Computed values

Task: estimate the DFT-LDA result for AlPt2Zn2Ga2 (space group R-3m) (in the unit cell of MgPt2Zn2Ga2).
Answer: average DOS within approximately ±0.2 eV of the Fermi level 0.336 states/eV per atom

Task: estimate the GGA-PBEsol result for Ni2GeSb (space group P-6m2).
Answer: formation energy per atom -0.30 eV atom⁻¹

Task: estimate the G0W0+BSE result for CdPb3Ga4O10 (space group P1).
Answer: Eb (lowest direct exciton) 0.528 eV, optical gap (lowest bright exciton) 3.469 eV and RI at 589 nm (incl. excitons) 2.240

Q: What does r2SCAN meta-GGA give for TiPt4Al (space group Cmmm) (under biaxial strain of +3% in the (001) plane)?
A: The wavenumber of the lowest-lying optical phonon at the Brillouin zone centre (negative if imaginary) is 46.24 cm⁻¹.

Q: What does ωB97X give for Cs2MgI4 (space group I4/mmm)?
A: The computed energy gap is 8.02 eV.

Task: estimate the DFT-LDA result for HHgCl3 (space group P-1).
Answer: mean atomic volume 22.0 Å^3/atom

Task: estimate the AM05 result for CaPd2AgZn2 (space group P-3m1).
Answer: formation energy per atom -0.40 eV atom⁻¹

Q: What does PET-OMAD-S (machine-learned potential) give for Pb2CdSe3 (space group P-3m1)?
A: The Voigt–Reuss–Hill shear modulus is 20.72 GPa, the VRH-averaged elastic modulus E is 55.17 GPa, the C11 is 79.56 GPa, the C12 is 40.03 GPa, the C13 is 44.42 GPa and the C33 is 73.61 GPa.

Task: estimate the HSE06 hybrid DFT result for tribarium silicate (space group P-43m).
Answer: computed energy gap 4.43 eV

Task: estimate the HSE06 hybrid DFT result for Be2CdZn2S5 (space group R3m) (under biaxial strain of +1% in the (11-20) plane).
Answer: mean atomic volume 18.9 Å^3/atom

Q: What does HSE12s give for Hf3MoRu2 (space group P4/mmm)?
A: The computed energy gap is 0.00 eV.

Q: What does DFT-LDA give for As4Se5 (space group P2_1/m) (at p = 3 GPa)?
A: The computed direct band gap is 0.819 eV.

Task: estimate the GGA-PBEsol result for silicon dioxide (space group Ibam) (uniaxial [100] strain of -3.6%, laterally clamped).
Answer: low-frequency dielectric constant 4.7
Measurements on unstrained SiO2 (amorphous, fused quartz) find a static permittivity of 3.9 (at 1 MHz).

Q: What does AM05 give for monoclinic yttria (sheared by +3.38% between the [100] and [010] axes)?
A: The computed energy gap is 3.96 eV.
In experiments on unstrained Y2O3 (Ia-3), the band gap is 5.6 eV (approximate).

Task: estimate the GGA-PBEsol result for Tl2Te5 (space group I4/m) (remark: doubtful: two programs disagree under PBEsol).
Answer: ν_VRH 0.328

Q: What does GFN1-xTB (tight binding) give for dititanium nitride (space group Cmcm) (remark: doubtful: it relaxed to a cell whose proportions differ from the given one's by over 8%)?
A: The Voigt–Reuss–Hill shear modulus is 73.08 GPa, the VRH-averaged elastic modulus E is 194.9 GPa, the ν_VRH is 0.333, the isotropic aggregate VP is 7.646 km/s, the speed of sound (shear waves, polycrystal) is 3.823 km/s and the θD^el is 555.5 K.

Q: What does PET-MAD-S 1.6 (machine-learned potential) give for YRh2GaBC (space group Fmm2)?
A: The mean atomic volume is 14.5 Å^3/atom.

Task: estimate the DD-RSH-CAM result for ordered In0.5Al0.5P (space group P3m1) (under biaxial strain of +3% in the (0001) plane).
Answer: computed direct band gap 2.030 eV
Experiment gives In0.5Al0.5P (zincblende random alloy, F-43m) a smallest direct gap of 2.6 eV (film, low-temperature optical absorption).

Q: What does GGA-PBEsol give for Mg6Ga3Si2Ge (space group C2) (under biaxial strain of -1.6% in the (001) plane)?
A: The mean atomic volume is 18.8 Å^3/atom.

Q: What does PET-OMAD-S (machine-learned potential) give for NaGeP (space group P63mc) (remark: without LO-TO splitting)?
A: The top zone-centre optical mode is 363 cm⁻¹.

Task: estimate the HISS+SOC result for CaRuPdIn (space group F-43m).
Answer: computed energy gap 0.00 eV

Q: What does GGA-PBEsol give for HfSn2SiO8 (space group I-4m2)?
A: The bulk modulus K is 186 GPa.

Task: estimate the GGA-PBEsol result for Ba2AgAu4As3 (space group P-4m2) (remark: without LO-TO splitting).
Answer: top zone-centre optical mode 195 cm⁻¹

Q: What does MACE-MPA-0 (machine-learned potential) give for Sr4BiTeSBr (space group I-4m2)?
A: The mean atomic volume is 35.0 Å^3/atom.

Task: estimate the optB88-vdW result for ordered IrGa0.5Al0.5 (space group P4/mmm).
Answer: mean atomic volume 14.2 Å^3/atom

Task: estimate the r2SCAN meta-GGA result for Ag2HgZrSTe3 (space group Cm).
Answer: wavenumber of the lowest-lying optical phonon at the Brillouin zone centre (negative if imaginary) 18.20 cm⁻¹

Task: estimate the r2SCAN meta-GGA result for Cs2BiOF5 (space group I4mm).
Answer: wavenumber of the lowest-lying optical phonon at the Brillouin zone centre (negative if imaginary) 40.74 cm⁻¹, one-third of the trace of the high-frequency dielectric tensor 2.221, direction-averaged n(0) 1.490 and birefringence (ne − no) 0.034

Q: What does r2SCAN+SOC give for LiMoOsAl (space group F-43m) (+2.4% biaxial strain in the (001) plane)?
A: The mean atomic volume is 14.1 Å^3/atom.

Q: What does r2SCAN+D3(BJ) give for Mg2Cd2Zn2SeS5 (space group P1) (remark: doubtful: it includes the strain energy of another functional's geometry)?
A: The ΔH_mix relative to MgCdZnSe3 (Cm) and MgCdZnS3 (Cm) is -0.497 meV/atom.

Task: estimate the r2SCAN meta-GGA result for Ti3Ir2NiSi3 (space group P-62m).
Answer: average DOS within approximately ±0.2 eV of the Fermi level 0.859 states/eV per atom

Task: estimate the DFT-LDA result for wurtzite boron phosphide (space group P6_3mc) (+1.6% uniaxial strain parallel to [11-20]).
Answer: mean atomic volume 11.5 Å^3/atom
In experiments on unstrained BP (F-43m), the volume is 11.68 Å³/atom (diffraction).

Q: What does MGGAC give for ordered Cd0.4Zn0.6Se0.6Te0.4 (space group R3m)?
A: The harmonic mean of the directional hole effective masses is 0.418 mₑ.